Computed values

| Compound | Space group | Case | Theory | Calculated band gap [eV] | experimental value |
|---|---|---|---|---|---|
| (010)-oriented NaCd surface | Pmmn, no. 59 | thickness t = 5.2 Å | DFT (PBEsol) | 0.00 | - |
| Zn$_{2}$GaAl$_{3}$O$_{8}$ | R$\bar{3}$m, no. 166 | - | HSE06@PBE | 5.48 | - |
| (11$\bar{2}$0)-oriented NbW$_{2}$CN$_{2}$ surface | P$\bar{6}$m2, no. 187 | thickness t = 7.2 Å | DFT (LDA) | 0.00 | - |
| Mg3P2 | P-3m1 | (11-20) surface, 8.3 Å film | PBEsol+D3 | 0.97 | bulk Mg3P2 (Ia-3): band gap = 1.6 eV (approximate value) |
| HfSSe | P3m1 | - | DFT (r2SCAN) | 0.86 | - |
| PbGeSi8 | Cm | - | DFT (PBE) | 0.00 | - |
| hexagonal diamond silicon | P6$_{3}$/mmc, no. 194 | - | hybrid DFT (HSE06) | 1.33 | band gap = 1.2 eV (4-layer polytype, optical transmission) |
| (100)-oriented orthorhombic zinc germanium nitride surface | Pna2$_{1}$, no. 33 | thickness t = 10.8 Å | HSE06@PBE | 2.38 | bulk ZnGeN2 (beta-NaFeO2-type orthorhombic, Pna21): band gap = 3.4 eV (powder, UV-vis diffuse reflectance) |
| ZrSnGeSiO$_{8}$ | Pm, no. 6 | - | GW (G0W0 from PBEsol) | 3.69 | - |
| Rb3AuGe4 | Pmmn | - | DFT (r2SCAN) | 1.02 | - |
| nickel trialuminide | P2$_{1}$/m, no. 11 | - | WC | 0.00 | NiAl3 (Pnma): band gap = 0 eV (metallic, no gap) |
| akimotoite (MgSiO3) | R-3 | - | DFT (PBEsol) | 5.75 | MgSiO3 (enstatite, Pbca): band gap = 8.8 eV (300 K, normal-incidence specular reflectance) |
| SrPdZnSi2 | I-4m2 | (100) surface, 8.5 Å film | DFT (LDA) | 0.00 | - |
| Pb$_{2}$AlGa$_{3}$O$_{8}$ | P1, no. 1 | - | PBE0@PBE | 5.58 | - |
| Bi$_{3}$SbTe$_{6}$ | Pm, no. 6 | 2D slab, 1 layer thick | PBE+D3(BJ) | 0.92 | - |
| CuAu-ordered InGaP$_{2}$ | - | - | DFT (LDA) | 0.78 | InGaP2 (alloy, F-43m): band gap = 1.9 eV (295 K) |
| CdZn$_{3}$O$_{4}$ | Amm2, no. 38 | - | GW (G0W0 from PBE) | 1.15 | CdZn3O4 (alloy, P63mc): band gap = 2.46 eV (film, near-band-edge luminescence) |
| CoNi$_{2}$Si$_{6}$ | Immm, no. 71 | - | rSCAN | 0.00 | - |
| ZrSSe | P3m1 | sheet, 3 layers | vdW-DF-C09 | 0.36 | ZrSSe (P-3m1): band gap = 1.46 eV (single crystal, n-type, approximate) |
| (10$\bar{1}$0)-oriented wurtzite magnesium telluride surface | - | thickness t = 4.0 Å | r2SCAN+D4 | 3.52 | bulk MgTe (β, wurtzite, P63mc): band gap = 3.49 eV (direct) |
| (100)-oriented WGeSi surface | I4mm, no. 107 | thickness t = 9.8 Å | optB88-vdW | 0.00 | - |
| (10$\bar{1}$0)-oriented RuIr surface | P$\bar{3}$m1, no. 164 | thickness t = 9.4 Å | LDA (VWN) | 0.00 | - |
| (100)-oriented SiSn surface | Pmm2, no. 25 | hydrogen-terminated film, 10.7 Å thick | DFT (r2SCAN) | 1.09 | - |
| Fe$_{2}$PtPd | Pmmm, no. 47 | - | WC | 0.00 | - |
| SnGeSi$_{8}$C$_{10}$ | Pm, no. 6 | - | DFT (LDA) | 1.23 | - |
| ThPb | - | slab cut parallel to the (11$\bar{2}$0) plane, about 9 Å thick, with germanium in place of the outermost lead | DFT (r2SCAN) | 0.00 | - |
| MoSiC$_{2}$ | P3m1, no. 156 | - | vdW-DF | 0.00 | - |
| RbNaTe | F$\bar{4}$3m, no. 216 | - | hybrid DFT (HSE06) | 2.74 | - |
| (110)-oriented LaPtGe surface | I4$_{1}$md, no. 109 | thickness t = 6.0 Å | DFT (PBE) | 0.00 | bulk LaPtGe (tI12 (LaPtSi type), I41md): band gap = 0 eV (a metal, no gap) |
| Sb2Te3 | Pnma | - | PBE0@PBE | 1.26 | Sb2Te3 (phase not stated): band gap = 0.3 eV (approximate value, p-type) |
| NbSe2Br2 | P-1 | sheet, 1 layer | hybrid DFT (HSE06) | 2.01 | - |
| aluminum antimonide | - | slab cut parallel to the (11$\bar{2}$0) plane, about 11 Å thick, with phosphorus in place of the outermost antimony | DFT (PBEsol) | 1.31 | - |